Computed values

With GGA-PBEsol, we obtain for HgZnSeSO8 (space group Pm) an average nearest-neighbor distance around Se (CN = 4) of 1.667 Å and an average nearest-neighbor distance around S (CN = 4) of 1.492 Å.
Calculations on a (001)-oriented surface of monoclinic Ni3Sn2Zn2 (space group C2/m, #12) (t_film = 9.4 Å) with GGA-PBEsol yield an average nearest-neighbor distance of 2.444 Å, a film thickness (nucleus to nucleus) of 7.824 Å and a smallest interatomic separation of 2.342 Å.
Calculations on CSi3 (space group P3m1) with PW91 yield a DOS within ~0.4 eV of EF of 0.189 states/eV per atom.
With PBE+D3(BJ), we obtain for orthorhombic Al5NP4 (space group Imm2, #44) a computed lowest direct bandgap of 0.619 eV.
Calculations on Th2SiGeO8 (space group I-4m2) with GGA-PBEsol yield a computed widest DOS gap near the Fermi level EF of 4.366 eV and a computed ε(lowest unoccupied) − ε(highest occupied) of 4.366 eV.
With GGA-PBE, we obtain for cubic In3S4Sb (space group I-43m, #217) a harmonic mean of the directional hole effective masses of 0.509 m_0.
Calculations on rhombohedral Al2LuO6Y (space group R32, #155) with GGA-PBE yield a harmonic mean of the directional hole effective masses of 0.909 m_0.
With optB86b-vdW, we obtain for trigonal GeSiSn (space group P3m1, #156) (remark: doubtful) a DOS within ~0.2 eV of EF of 0.040 states/eV per atom.
Calculations on the point defect Au_Pd in pyrite-type palladium diselenide (substitution level 1/8) with r²SCAN yield a DOS within ~0.4 eV of EF of 0.543 states/eV per atom.
With r²SCAN, we obtain for a neutral Li interstitial in CuAlTi2O6 (space group R3) (40-atom cell) a total spin moment ms of the cell of 1 Bohr magnetons and a maximum local spin moment of 0.425 Bohr magnetons.
Calculations on the point defect Sn_Ga in calcite-type gallium borate (space group R-3c, #167) (substitution level 1/8) with rVV10 (remark: doubtful: it includes the strain energy of another functional's geometry) yield a substitution energy E_sub of 2.13 eV.
With PBE+D3(BJ), we obtain for a nanosheet of 10H-lead diiodide (1 monolayer) an EA of 3.75 eV.
With GGA-PBE, we obtain for the point defect As_Ge in trigonal GeSi11 (space group P3m1, #156) (substitution level 1/4) (remark: doubtful: it includes the strain energy of another functional's geometry) a substitution energy E_sub of 0.49 eV.
Calculations on a (100)-oriented surface of tetragonal zirconium titanate (ZrTiO4) (space group I-4m2, #119) (t_film = 7.8 Å) with GGA-PBEsol yield a computed lowest direct bandgap of 3.170 eV. As measured, bulk ZrTiO4 (alloy, Pbcn) has a band gap of 3.65 eV (diffuse reflectance at room temperature).
Calculations on hexagonal close-packed platinum with GGA-PBE (remark: doubtful) yield a DOS within ~0.4 eV of EF of 1.611 states/eV per atom.
Calculations on a (010)-oriented surface of monoclinic GeSSnTe (space group Cm, #8) (t_film = 8.4 Å) with GGA-PBE yield a surface energy per unit area of 0.21 J/m2.
With GGA-PBEsol, we obtain for a (010)-oriented surface of orthorhombic HfN3Zr2 (space group Immm, #71) (t_film = 9.1 Å) a DOS within ~0.2 eV of EF of 0.412 states/eV per atom.
With GGA-PBEsol, we obtain for a neutral Cd-on-Sn antisite (site 2 of 2) in MgCdSn2O6 (space group R3) (40-atom cell, from the pure elements) an energy of formation of 5.25 eV.
Calculations on the point defect Mg_Na in rhombohedral CNNaO (space group R3m, #160) (with 25% magnesium) with GGA-PBE yield a computed widest DOS gap near the Fermi level EF of 3.692 eV and a computed ε(lowest unoccupied) − ε(highest occupied) of 0.000 eV.
With RPBE, we obtain for a (110)-oriented slab of indium(III) phosphide (InP) (slab thickness of about 8 Å) a VBM depth below vacuum of 5.18 eV.
With GGA-PBEsol, we obtain for cubic palladium (Pd) (space group Fm-3m, #225) a cell volume per atom of 14.5 Å3/atom. Experiment gives it a volume of 14.75 Å³/atom (diffraction).
With GGA-PBEsol, we obtain for PtNiAl3 (space group Cm) (under -0.5% of biaxial strain in the (11-20) plane) a DOS within ~0.4 eV of EF of 0.237 states/eV per atom.
With GGA-PBE, we obtain for the point defect Zr_Hf in orthorhombic HfO6PbSrTi (space group Pmm2, #25) (substitution level 1/4) a computed widest DOS gap near the Fermi level EF of 2.320 eV and a computed ε(lowest unoccupied) − ε(highest occupied) of 2.320 eV.
Calculations on tetragonal Al2CuIr (space group P4/mmm, #123) with PET-MAD-S 1.6 (machine-learned potential) yield a formation enthalpy of -0.64 eV/atom.
With SevenNet-l3i5 (machine-learned potential), we obtain for a (101)-oriented surface of tetragonal Ca3Cl2Cu2O4 (space group I4/mmm, #139) (t_film = 3.8 Å) a surface energy per unit area of 0.67 J/m2.
With MACE-MPA-0+D3(BJ) (machine-learned potential), we obtain for orthorhombic Al6AsPSb4 (space group C222, #21) a K0 of 69 GPa.
With r²SCAN+rVV10, we obtain for the (100) surface of LaFeSi (space group P4/nmm) (4.0 Å film) a net magnetization of 0.34 μ_B/atom.
With GGA-PBEsol, we obtain for rhombohedral AgAu (space group R-3m, #166) (remark: doubtful: it includes the strain energy of another functional's geometry) a formation enthalpy of -0.01 eV/atom. In the lab, Ag0.5Au0.5 (alloy, Fm-3m) shows a formation enthalpy of -0.95 kcal/mol (solid solution).
With DFT-LDA, we obtain for a nanosheet of rhombohedral Br6SnZn (space group R3, #146) (3 layers thick) a computed energy band gap of 1.72 eV.
Calculations on cubic CaMn2Se4 (space group Fd-3m, #227) with PW91 (remark: not the ground state) yield a net magnetization of 1.14 μ_B/atom.
Calculations on the point defect N_i⁰ in trigonal C3NbTa2 (space group P-3m1, #164) (24-atom supercell) with r²SCAN yield a DOS within ~0.4 eV of EF of 0.299 states/eV per atom.
With PET-OMAD-S (machine-learned potential), we obtain for monoclinic N5Nb3PTa3 (space group C2, #5) a formation enthalpy of -1.10 eV/atom.